DFT results

Nb$_{4}$CN$_{2}$ (#139) was studied in PBE, where its mean atomic volume equals 12.2 Å3/atom.
Within WC, zinc(II) oxide(10$\bar{1}$0) (11.4 Å thick film) (remark: doubtful: it includes the strain energy of another functional's geometry) is found to have a surface energy γ of 0.99 J m-2.
A two-dimensional (2D) nanosheet of 2H-tin(IV) sulfide (#164) (3 ML) was studied in HSE06, where its ionisation energy equals 7.26 eV. Experimentally, SnS2 (P-3m1) has an ionisation energy of 6.54 eV.
Within vdW-DF-cx, a sheet of CaH2O2 (P-3m1) (3 layers) is found to have a cleavage energy E$_{cl}$ of 0.55 J m-2.
ordered InSe$_{0.5}$S$_{0.5}$ (#31) was studied in PBEsol, where its density equals 5.827 g/cm3, its average nearest-neighbor distance equals 2.564 Å, its mean bond length at the S site for 3-fold coordination equals 2.566 Å and its mean bond length at the Se site for 3-fold coordination equals 2.665 Å.
Within HSE06, silicon dioxide (#33) is found to have a computed min. direct gap of 7.558 eV. In the lab, SiO2 (P42/mnm) shows an optical gap of 8.75 eV (single crystal, 290 K, optical absorption threshold).
Sb substituting for Te (next to 3 Mo) in ordered W$_{0.5}$Mo$_{0.5}$Te$_{2}$ (#187) (on 1 of 16 sublattice sites) was studied in LDA (remark: doubtful: it includes the strain energy of another functional's geometry), where its ΔE$_{sub}$ equals 1.12 eV.
Co4Sb3AsS4 (R3) was studied in PBEsol, where its hole effective mass (harmonic mean over directions) equals 0.492 m_0 and its mixing enthalpy with respect to P213 CoSbS and P213 CoAsS equals 18.74 meV per atom.
TaWMo(010) (#42) (11.5 Å thick film) was studied in PBE, where its DOS near E$_{F}$ (about ±0.2 eV) equals 0.748 states/eV per atom.
Within MACE-MPA-0 (machine-learned potential), ordered Zn$_{0.125}$Cd$_{0.875}$Te (#156) is found to have a mean atomic volume of 35.9 Å3/atom.
Within HSE06@PBE, ordered Mg$_{0.5}$Zn$_{0.5}$Se (#160) is found to have a computed band gap of 2.63 eV.
15R-ZnS (R3m) was studied in PBE0, where its computed maximum gap around the Fermi energy equals 4.092 eV and its computed gap between the highest occupied and lowest unoccupied levels equals 4.092 eV. As measured, ZnS (phase not stated) has a band gap of 3.68 eV (300 K).
Within PET-OMAD-S (machine-learned potential), ordered BiSb$_{0.25}$As$_{0.75}$ (#160) is found to have a B$_{0}$ of 42 GPa.
Within PBE+D3(BJ), a neutral Ga-on-Al antisite defect in ordered Ga$_{0.75}$Al$_{0.25}$N (#215) (32-atom cell, chemical potentials of the pure elements) (remark: doubtful: it includes the strain energy of another functional's geometry) is found to have a defect formation enthalpy ΔH$_{f}$ of 1.82 eV.
Within PBEsol, Ni substituting for Li in stage-1 LiC$_{6}$ (doped at 1 in 6, biaxially strained by -3% in the (0001) plane) is found to have a DOS near E$_{F}$ (about ±0.4 eV) of 0.152 states/eV per atom.
A neutral vacancy on the Al sublattice in Ga$_{2}$AlAs$_{3}$ (#4) (24-atom cell, chemical potentials of the pure elements) was studied in WC (remark: doubtful: it includes the strain energy of another functional's geometry), where its defect formation enthalpy ΔH$_{f}$ equals 3.60 eV.
The (100) surface of WIrO4 (P-421m) (6.9 Å film) was studied in PBE, where its work function φ equals 5.14 eV.
Within PBEsol, ordered Ga$_{0.5}$Al$_{0.5}$N(11$\bar{2}$0) (#166) (4.4 Å thick film) is found to have an average nearest-neighbor distance of 2.006 Å, a distance between the top and bottom atomic planes of the slab of 2.953 Å and a shortest interatomic distance of 1.962 Å.
Within PBEsol, MgHf$_{2}$O$_{5}$(001) (#63) (5.2 Å thick film) is found to have an ionisation energy of 5.48 eV.
Within PBE, ordered WGe$_{0.5}$Si$_{1.5}$(001) (#74) (12.0 Å thick film) is found to have a surface energy γ of 2.12 J m-2.
Within PBE, a neutral vacancy on the O sublattice (next to 1 O, 2 Si and 1 Sn) in ordered Sn$_{0.25}$Ge$_{0.25}$Si$_{0.5}$O$_{2}$ (#65) (24-atom host supercell) is found to have a computed maximum gap around the Fermi energy of 2.372 eV and a computed gap between the highest occupied and lowest unoccupied levels of 2.372 eV.
Within PET-OMat-S+D3(BJ) (machine-learned potential), In$_{6}$Se$_{5}$S (#8) is found to have a mean atomic volume of 28.8 Å3/atom.
BiSbTe$_{3}$ (#10) was studied in SevenNet-0+D3(BJ) (machine-learned potential) (remark: without LO-TO splitting), where its highest optical phonon frequency at Γ equals 157 1/cm. In experiments on BiSbTe3 (alloy, R-3m), the highest zone-centre phonon is 155.5 cm⁻¹ (Raman).
Within r²SCAN, fluorite-type platinum dialuminide(110) (10.4 Å thick film) is found to have an average nearest-neighbor distance of 2.508 Å, a distance between the top and bottom atomic planes of the slab of 8.180 Å and a shortest interatomic distance of 2.491 Å.